First-principles data

GLLB-SC gives CaInAlSe4 (I-4) (+2% biaxial strain in the (100) plane) a hole effective mass (harmonic mean over directions) of 1.438 m_0. LDA gives FeCo5Li2 (I4/mmm) a net spin moment of 1.20 μB per atom. HISS gives elemental selenium (Pm-3m, No. 221) a calculated E_gap of 0.00 eV. Experiment gives Se (grey selenium) a band gap of 1.8 eV (300 K). PBEsol+DMFT predicts that Co2 Mn4 Pb1 Si1 (P-4m2, No. 115) has a max. long-lived d moment (PM state) of 3.062 μB and a largest instantaneous d-electron local moment of 3.319 μB. PET-OMat-S (machine-learned potential) predicts that Ge1 Ir2 La1 Si1 (I4mm, No. 107) (remark: without LO-TO splitting) has a highest optical phonon frequency at Γ of 362 cm-1. MS2 gives Mn3Se4 (Fd-3m) a near-Fermi-level density of states (DOS, window half-width ≈ 0.4 eV) of 0.417 states/eV per atom, a spin polarization near the Fermi level of 85.00 % and a largest local magnetic moment (spin contribution) of 4.215 μB. LDA gives Bi1 In4 Te3 (I4/mmm, No. 139) a near-Fermi-level density of states (DOS, window half-width ≈ 0.2 eV) of 0.374 states/eV per atom. PBEsol+DMFT gives C1 Mg1 Ti2 (R-3m, No. 166) a max. long-lived d moment (PM state) of 0.098 μB, a largest instantaneous d-electron local moment of 1.588 μB and a quasiparticle mass renormalisation of 1.104. WC gives Pt1 Yb1 (Pm-3m, No. 221) (ε_biax = +2.4% in the (111) plane, all other strains zero) (remark: doubtful: the average over energy may be far from the value at the Fermi level itself, and can even change the other way) a near-Fermi-level density of states (DOS, window half-width ≈ 0.2 eV) of 10.92 states/eV per atom. PBEsol gives Fe5 Zn1 (P4/mmm, No. 123) (remark: doubtful) a density of 8.430 g/cm^3, a mean nearest-neighbour (NN) spacing of 2.426 angstrom, a c lattice constant of 8.450 angstrom and an average distance from the Zn site to its 14 nearest neighbors of 2.652 angstrom. SCAN+rVV10 predicts that ordered In0.5Al0.5BP2 (P3m1, No. 156) (-1.5% biaxial strain parallel to (0001)) has a mean atomic volume of 16.4 Å³/atom. r²SCAN predicts that Pd5 Re1 (Cmmm, No. 65) (ε_biax = +2.4% in the (001) plane, all other strains zero) (remark: doubtful) has an energy difference ΔE with respect to the unstrained lattice of 23.09 meV per atom. HSE06+D3 predicts that CB4Cl6O (R3m) (at 1.5 GPa) has a cell parameter a of 10.69 angstrom, a c lattice constant of 7.241 angstrom, a density of 1.975 g/cm^3, a mean nearest-neighbour (NN) spacing of 1.608 angstrom, a shortest bond length from C to its first coordination sphere of 1.130 angstrom and a largest C–ligand distance in the first coordination shell of 1.130 angstrom. As measured, CB4Cl6O (R3m) at ambient pressure has a = 11.15, c = 7.586 Å (292 K, diffraction). PBEsol predicts that Hf2 Mg1 Ni9 (P4/mmm, No. 123) has a mean atomic volume of 12.1 Å³/atom. TASK gives tristrontium diarsenide (R-3c, No. 167) a calculated minimum direct band gap of 2.579 eV. PBEsol+DMFT gives Fe5CoSi2 (P-4m2) a max. long-lived d moment (PM state) of 2.344 μB and a largest instantaneous d-electron local moment of 2.608 μB.